Computed values

Compound	Space group	System	measured	Method	Remark	Result
Rb4H2ClBr	P2/m, no. 10	pressure: 6 GPa	-	GGA-PBEsol	without LO-TO splitting	highest-frequency Γ mode without LO–TO splitting 833 1/cm
polar orthorhombic ZrO2	-	-1% isotropic strain within the (010) plane	unstrained ZrO2 (Pca21): volume = 11.28 Å³/atom (diffraction)	r²SCAN	-	atomic volume 11 A^3/atom
Cs2TaOF5	I4mm, no. 107	-	-	r²SCAN	without LO-TO splitting	highest-frequency Γ mode without LO–TO splitting 882 1/cm
InGa3SbAs3	Pm, no. 6	-	-	HSE	-	ΔEf -0.4 eV/atom
Cr2FeAl	Pmmm, no. 47	+1.2% isotropic strain within the (001) plane	-	GGA-PBEsol	doubtful	lowest q = 0 optical phonon frequency ν_opt (minus sign if imaginary) 140.3 1/cm
In5PAs2Sb2	C2/m, no. 12	under +2.25% shear between [001] and [010]	-	GGA-PBEsol	-	N(E) within ~0.2 eV of EF 0.493 states/eV per atom; total energy per atom referenced to zero strain 1.178 meV per atom; shear stress 0.684 GPa
In7Sb2	P-31m, no. 162	-	-	PET-OMat-S (machine-learned potential)	without LO-TO splitting	highest-frequency Γ mode without LO–TO splitting 84 1/cm
Au2AgAl	R-3m, no. 166	-	-	r2SCAN+D3(BJ)	-	ΔEf -0.2 eV/atom
LaRhGa	Amm2	-	-	GGA-PBEsol	-	electron-phonon coupling strength λ 0.940; average distance an electron travels between collisions at room temperature 2.863 nm
AgBO2	I-42d, no. 122	-	-	HSE	-	calculated band gap 2.9 eV
Mg2ZrO4	Pbam	on the lattice of Mg2TiO4	-	SCAN0	-	calculated direct gap Eg,dir 6.501 eV
BaNb2O6	Pbam, no. 55	-	BaNb2O6 (P21/c): volume = 13.86 Å³/atom (diffraction)	PBE0-1/3	-	atomic volume 14 A^3/atom
NiCuZnAl	P4mm	-	-	GGA-PBEsol	-	bulk modulus 151 GPa
brookite (TiO2)	-	+1.6% [001] uniaxial strain	unstrained TiO2 (Pbca): volume = 10.72 Å³/atom (diffraction)	r2SCAN+D3(BJ)-ATM	-	atomic volume 11 A^3/atom
ordered Mg0.5Zn0.5S	P3m1, no. 156	+1.2% isotropic strain within the (0001) plane	-	r²SCAN	-	total energy per atom referenced to zero strain 2.261 meV per atom; mean in-plane normal stress in the tension-positive convention 1.440 GPa
KHCl2	I4/mcm	-	-	r2SCAN+D4	-	mean clamped-ion dielectric constant 2.485; static refractive index n(0) averaged over directions 1.577; signed birefringence (nε − nω) -0.129
monoclinic Ga2O3	-	-	-	r²SCAN	-	shortest Ga–neighbor distance in the first coordination shell 1.840 Å; maximum distance from Ga to its first-shell neighbors 2.077 Å
chalcopyrite CuGaS2	-	-0.75% isotropic strain within the (001) plane	unstrained CuGaS2 (chalcopyrite, I-42d): band gap = 2.4 eV	r2SCAN0	-	calculated direct gap Eg,dir 3.137 eV
SrAgO2	P4/mmm, no. 123	+1.6% [001] uniaxial strain	-	SevenNet-l3i5 (machine-learned potential)	-	atomic volume 16 A^3/atom
Pb4SeS2Te	Cmmm, no. 65	-	-	revM06	-	calculated band gap 2.0 eV
BaSr2CaTe4	Cmmm, no. 65	-	-	GGA-PBEsol	-	lowest q = 0 optical phonon frequency ν_opt (minus sign if imaginary) 46.30 1/cm; mean clamped-ion dielectric constant 6.465; static refractive index n(0) averaged over directions 2.543
WRuAl	I4mm, no. 107	-	-	GGA-PBEsol	-	elastic constant C13 197.2 GPa; elastic constant C33 305.6 GPa; elastic constant C44 169.4 GPa; unscreened plasma energy averaged over polarisation directions 4.701 eV; in-plane Drude plasma frequency 4.603 eV; Drude plasma frequency for light polarized along c 4.890 eV
KNbS2	P-6m2	-	KNbS2 (P63/mmc): volume = 19.65 Å³/atom (diffraction)	r²SCAN	-	atomic volume 20 A^3/atom
NaInO2	R3m	-	-	optB86b-vdW	-	ΔEf -1.8 eV/atom